Simulation summary

* TaNb3O8 (space group P2/m): SevenNet-l3i5 (machine-learned potential) volume 12.3 Å³ per atom
* cubic palladium monosilicide (PdSi) (space group P213): r²SCAN volume 14.2 Å³ per atom [expt.: PdSi (Pnma): volume = 14.51 Å³/atom (diffraction)]
* half-Heusler yttrium platinum bismuthide, -0.8% uniaxial strain along [001]: LDA lowest optical phonon at the zone centre (negative if imaginary) 125.7 cm⁻¹
* Co2Si-type dinickel germanide: PET-OMat-S (machine-learned potential) volume 11.9 Å³ per atom